{"compound": "Bi2O8PV", "space_group": "I-4", "method": "PET-OMAD-S (machine-learned potential)", "remark": "without LO-TO splitting", "highest-frequency Γ mode without LO–TO splitting [cm-1]": 909}
{"compound": "indium gallium nitride (In2GaN3)", "space_group": "Pm", "system": "+1.2% uniaxial strain along [010]", "method": "PET-OMat-S (machine-learned potential)", "atomic volume [Å^3/atom]": 14.6}
{"compound": "L10 FePt", "space_group": "P4/mmm", "system": "-1% biaxial strain in the (001) plane", "experiment": "unstrained FePt (P4/mmm): net moment 1.7 μB/atom", "method": "r2SCAN meta-GGA", "net magnetization [μB/atom]": 1.75}
{"compound": "FeNO2Sr", "space_group": "P4/mmm", "method": "DFT (PBEsol)", "net magnetization [μB/atom]": 0.39}
{"compound": "platinum cobalt germanide (PtCoGe)", "space_group": "F-43m", "method": "DFT (PBEsol)", "ΔEf [eV/atom]": -0.19}
{"compound": "NiFe intermetallic", "space_group": "Pm-3m", "method": "PW91", "remark": "doubtful: it includes the strain energy of another functional's geometry", "ΔEf [eV/atom]": 0.14}
{"compound": "lithium chromium nickel oxide (Li4Cr3Ni3O12)", "space_group": "F222", "method": "PBE+U", "largest atomic spin magnetic moment [μ_B]": 2.740}
{"compound": "lanthanum bismuth aluminum oxide (La2BiAlO6)", "space_group": "R-3", "method": "DFT (PBE)", "atomic volume [Å^3/atom]": 14.1}
{"compound": "thiospinel Cr2FeS4", "experiment": "formation enthalpy -566.8 kJ/mol (daubreelite, 298.15 K)", "method": "r2SCAN meta-GGA", "ΔEf [eV/atom]": -0.95}
{"compound": "L12 Fe3Pt", "space_group": "Pm-3m", "experiment": "ordered moment 2.7 μB (Cu3Au type, for Fe, 4.2 K, atomically ordered)", "method": "DFT (PBEsol)", "DOS near EF (about ±0.2 eV) [states/eV per atom]": 1.035, "spin polarisation in the vicinity of the Fermi level [%]": -56.35, "largest atomic spin magnetic moment [μ_B]": 2.676}
{"compound": "YTaFe4 intermetallic", "space_group": "P-6m2", "system": "spins ferromagnetic", "method": "DFT-LDA", "calculated E_gap [eV]": 0.00}
{"compound": "ordered In0.5Ga0.5N", "space_group": "P-4m2", "experiment": "In0.5Ga0.5N (alloy, wurtzite, P63mc): band gap 1.75 eV (film, 295 K, optical absorption)", "method": "PBE0", "calculated E_gap [eV]": 2.23}
{"compound": "NaSn2 intermetallic", "space_group": "I4/mmm", "method": "r2SCAN meta-GGA", "calculated E_gap [eV]": 0.00}
{"compound": "Mg3SSeTe", "space_group": "Imm2", "method": "DFT (PBE)", "remark": "without LO-TO splitting", "highest-frequency Γ mode without LO–TO splitting [cm-1]": 332}
{"compound": "ScAlN2", "space_group": "C2/m", "system": "+1.6% biaxial strain in the (010) plane", "method": "DFT (PBEsol)", "longest N–X distance (X = first-shell neighbor) [Å]": 2.286, "εzz (z normal to the (010) plane) [%]": -0.623}
{"compound": "GeO8Si2Zr", "space_group": "C2/m", "system": "+2.4% biaxial strain in the (001) plane", "method": "DFT (PBEsol)", "calculated Eg^dir [eV]": 2.860}
{"compound": "Hf3LaLiO9Pb", "space_group": "P3m1", "method": "PET-MAD-S 1.6 (machine-learned potential)", "atomic volume [Å^3/atom]": 14.0}
{"compound": "LaHF", "space_group": "F-43m", "system": "at 12 GPa", "method": "DFT (PBEsol)", "lowest q = 0 optical phonon frequency ν_opt (minus sign if imaginary) [cm-1]": 320.4}
{"compound": "ordered InTe0.5S0.5", "space_group": "Fmmm", "method": "SevenNet-l3i5 (machine-learned potential)", "ΔEf [eV/atom]": -0.36}
{"compound": "lithium niobium selenide (Li2NbSe2)", "space_group": "P-4m2", "system": "+2.4% biaxial strain in the (001) plane", "method": "DFT (PBEsol)", "DOS near EF (about ±0.2 eV) [states/eV per atom]": 0.776, "total energy per atom referenced to zero strain [meV per atom]": 3.860, "average in-plane stress (tensile positive) [GPa]": 1.407}
{"compound": "InAl2N3", "space_group": "Cm", "system": "-2.4% biaxial strain in the (010) plane", "method": "DFT (PBE)", "length of lattice vector a [Å]": 11.77, "unit-cell parameter b [Å]": 3.314, "c-axis length [Å]": 7.559, "crystal density [g/cc]": 4.905, "average distance from each atom to its closest neighbor [Å]": 1.924, "distance from nitrogen to the closest atom in its first coordination shell [Å]": 1.840}
{"compound": "Ga3InN4", "space_group": "Amm2", "method": "MACE-MPA-0 (machine-learned potential)", "atomic volume [Å^3/atom]": 12.7}
{"compound": "Cd2ZnS2Se", "space_group": "I-4m2", "system": "-0.5% biaxial strain in the (001) plane", "method": "Stillinger-Weber (force field)", "atomic volume [Å^3/atom]": 23.7}
{"compound": "BaSrHfSnO6", "space_group": "Pmmm", "system": "+1.6% uniaxial strain along [010], other dimensions held", "method": "r²SCAN+SOC", "calculated Eg^dir [eV]": 4.147}
{"compound": "indium nitride (InN)", "space_group": "P-6m2", "system": "started as P-6m2", "experiment": "InN (P63mc): band gap 0.7 eV (approximate)", "method": "DFT (PBEsol)", "calculated E_gap [eV]": 0.00}
{"compound": "vanadium sulfide (VS2)", "system": "free-standing 2D crystal, +0.8% biaxial strain in its plane", "method": "DFT (PBEsol)", "remark": "doubtful: a missing or small moment may come from starting with too little spin, or none", "WF [eV]": 5.51}
{"compound": "CdMgPF", "space_group": "P-6m2", "method": "PET-MAD-S 1.6 (machine-learned potential)", "atomic volume [Å^3/atom]": 20.5}
{"compound": "calcium copper oxide (CaCu2O2)", "space_group": "I4_1/amd", "method": "DFT (PBE)", "remark": "without LO-TO splitting", "highest-frequency Γ mode without LO–TO splitting [cm-1]": 601}
{"compound": "ordered InSb0.5As0.5", "space_group": "P-4m2", "method": "DFT (PBEsol)", "atomic volume [Å^3/atom]": 31.4}
{"compound": "W2Mo2S3Se5", "space_group": "P3m1", "system": "+1.6% biaxial strain in the (0001) plane, other dimensions held", "method": "PBE+D3(BJ)", "total energy per atom referenced to zero strain [meV per atom]": 7.394, "average in-plane stress (tensile positive) [GPa]": 3.889}
{"compound": "HfNbC2", "space_group": "P4/mmm", "system": "+1.6% biaxial strain in the (100) plane", "method": "r2SCAN meta-GGA", "atomic volume [Å^3/atom]": 12.1}
{"compound": "MgRuSn4 intermetallic", "space_group": "I4/mcm", "system": "-2.4% biaxial strain in the (001) plane", "method": "DFT (PBE)", "calculated E_gap [eV]": 0.00}